Q: What does DFT-PBEsol give for CaCdAsI (space group #25) (uniaxially strained by +2% along [001])?
A: The atomic volume is 37 Å3/atom.

Q: What does SevenNet-0 (machine-learned potential) give for Zn$_{2}$Cd$_{2}$Se$_{3}$Te (space group #156)?
A: The atomic volume is 28 Å3/atom.

Task: estimate the SevenNet-l3i5 (machine-learned potential) result for ordered Si$_{0.5}$Ge$_{0.5}$O$_{2}$ (space group #65).
Answer: atomic volume 9 Å3/atom

Task: estimate the DFT-PBEsol result for ordered Mg$_{0.25}$Zn$_{0.75}$O (space group #38) (uniaxially strained by +1% along [100]).
Answer: harmonic mean of the directional hole effective masses 0.602 m0, strain energy per atom 0.462 meV/atom and uniaxial normal stress (compression negative) 1.179 GPa

Task: estimate the MACE-MPA-0 (machine-learned potential) result for HfGe$_{2}$SiO$_{8}$ (space group #6).
Answer: bulk modulus 217 GPa

Task: estimate the DFT-PBE result for CoNi$_{4}$Cu$_{5}$ (space group #187) (at 5 GPa).
Answer: net spin moment 0.2 μB/atom

Task: estimate the DFT-PBE result for CdZn2SSe2 (space group Cm) (+0.5% uniaxial strain along [100]).
Answer: atomic volume 24 Å3/atom

Q: What does PBE+U give for MgGd$_{4}$Ru (space group #216)?
A: The enthalpy of formation is -0.2 eV atom⁻¹.

Task: estimate the DFT-HSE06 result for NaLiCu$_{2}$Se$_{2}$ (space group #99).
Answer: computed E$_{g}$ 1.5 eV

Task: estimate the PBE+D3(BJ) result for LaNbS4 (space group Cm) (at 2 GPa).
Answer: maximum distance from Nb to its first-shell neighbors 2.484 angstrom and change in cell volume -7.183 %

Task: estimate the CHGNet 0.3.0 (machine-learned potential) result for LuGaAl$_{2}$O$_{6}$ (space group #146) ((10$\bar{1}$0)-plane biaxial strain: +1.2%).
Answer: strain energy per atom 2.473 meV/atom and average in-plane stress (tensile positive) 3.084 GPa

Q: What does PET-OMat-S (machine-learned potential) give for HfZrNb$_{4}$N$_{6}$ (space group #12) (remark: without LO-TO splitting)?
A: The highest-frequency Γ mode without LO–TO splitting is 609 cm^-1.

Q: What does PBE+U give for Rb$_{2}$CaNiF$_{6}$ (space group #166)?
A: The highest spin moment of any atom is 1.850 μ_B.

Task: estimate the DFT-r2SCAN result for titanium dioxide (TiO$_{2}$) (space group #154) (uniaxially strained by +0.8% along [1$\bar{1}$00]).
Answer: electron band mass 1.21 m0
Experimentally, unstrained TiO2 (anatase, I41/amd) has an electron mass of 1 m_e (single crystal).

Q: What does Stillinger-Weber (force field) give for a nanosheet of W$_{3}$S$_{4}$Se$_{2}$ (+3% in-plane biaxial strain)?
A: The strain energy per atom is 23.57 meV/atom and the avg. in-plane σ$_{2D}$ (tension > 0) is 4.022 N/m.

Task: estimate the DFT (LDA) result for PbGeSe$_{2}$ (space group #187) (at the lattice parameters of CdGeSe$_{2}$).
Answer: N(E) within ~0.2 eV of E$_{F}$ 0.430 states/eV per atom

Task: estimate the DFT-r2SCAN result for ZrCrN$_{2}$ (space group #164) (at the lattice parameters of ZrMoN$_{2}$).
Answer: N(E) within ~0.2 eV of E$_{F}$ 0.309 states/eV per atom, mean Fermi velocity ⟨v$_{F}$⟩ 4.739 10⁵ m/s, spin polarization near the Fermi level 26.28 % and highest spin moment of any atom 2.386 μ_B

Q: What does EAM (force field) give for Mg$_{2}$Cu (space group #70) (uniaxially strained by +2% along [010]) (remark: doubtful: it relaxed to a cell whose proportions differ from the given one's by over 8%)?
A: The strain energy per atom is 1.138 meV/atom and the uniaxial normal stress (compression negative) is 0.918 GPa.

Q: What does DFT-PBEsol give for Ni$_{2}$PF (space group #166)?
A: The N(E) within ~0.2 eV of E$_{F}$ is 0.374 states/eV per atom and the mean Fermi velocity ⟨v$_{F}$⟩ is 2.437 10⁵ m/s.

Task: estimate the PBE+D3(BJ) result for L12 Ag$_{3}$Au (space group #221).
Answer: atomic volume 17 Å3/atom

Task: estimate the DFT-r2SCAN result for Al$_{4}$P$_{2}$AsSb (space group #25) ((010)-plane biaxial strain: -3%, cell clamped out of plane).
Answer: lowest ω$_{opt}$(Γ) (< 0 if imaginary) 71.32 cm^-1

Q: What does HSE06@PBE give for MgZnO2 (space group P3m1) (+2% biaxial strain in the (11-20) plane)?
A: The computed E$_{g}$ (direct) is 3.415 eV.
In the lab, MgZnO2 (alloy, P63mc) shows a band gap of 4.5 eV (film).

Task: estimate the DFT-PBE result for NaAsF4 (space group Cmmm).
Answer: atomic volume 15 Å3/atom

Task: estimate the WC result for cubic BaBiO3 (space group Fm-3m) (remark: doubtful: it includes the strain energy of another functional's geometry).
Answer: energy relative to the C2/m phase 30.45 meV/atom

Q: What does DFT-PBEsol give for calcium fluoride (CaF$_{2}$) (space group #225)?
A: The Poisson's ratio (Voigt–Reuss–Hill average) is 0.292, the isotropic aggregate V$_{P}$ is 6.641 km s⁻¹, the shear sound speed (polycrystalline) is 3.597 km s⁻¹ and the Debye temperature derived from elastic moduli is 504.3 K.
Measurements on it find a Poisson's ratio of 0.29 (cubic, polycrystal, 293 K), a longitudinal speed of sound of 6800 m/s, a transverse speed of sound of 3.62 km/s (fluorite) and a Debye temperature of 514 K (single crystal, from elastic constants, low-temperature single-crystal elastic constants).

Task: estimate the DFT-PBE result for Y$_{2}$ScInN$_{4}$ (space group #12) ((100)-plane biaxial strain: +1%).
Answer: lowest ω$_{opt}$(Γ) (< 0 if imaginary) 101.5 cm^-1, mean electronic dielectric constant ε$_{∞}$ 9.480 and polarization-averaged long-wavelength refractive index 3.079

Task: estimate the CHGNet 0.3.0 (machine-learned potential) result for silver tantalate (AgTaO$_{3}$) (space group #221) ((001)-plane biaxial strain: -2%) (remark: without LO-TO splitting).
Answer: highest-frequency Γ mode without LO–TO splitting 585 cm^-1

Q: What does DFT-PBEsol give for CsCl-type LuHg?
A: The atomic volume is 23 Å3/atom.
Experiment gives it a volume of 23.46 Å³/atom (diffraction).

Q: What does GFN1-xTB (tight binding) give for SnSi$_{2}$Ge$_{3}$ (space group #44) ((001)-plane biaxial strain: +1.2%)?
A: The strain energy per atom is 2.202 meV/atom and the average in-plane stress (tensile positive) is 1.183 GPa.

Q: What does DFT-PBEsol give for ilmenite-type cadmium metastannate?
A: The theoretical density is 7.097 g cm⁻³, the mean distance to the closest neighbouring atom is 2.095 angstrom, the a-axis lattice constant is 5.493 angstrom, the length of lattice vector c is 14.99 angstrom and the average Cd-site bond length (6 nearest neighbors) is 2.344 angstrom.
In experiments on it, a = 5.453, c = 14.96 Å (ilmenite, 298 K). In experiments on CdSnO3 (perovskite type, Pnma), the density is 7.615 g/cm³ (X-ray cell volume).

Task: estimate the PET-OMAD-S (machine-learned potential) result for CuSiSb2 (space group P4/mmm) (at 2 GPa).
Answer: atomic volume 19 Å3/atom

Q: What does PBE+U give for Mg$_{2}$CoTa$_{2}$O$_{8}$ (space group #15)?
A: The net spin moment is 0.2 μB/atom.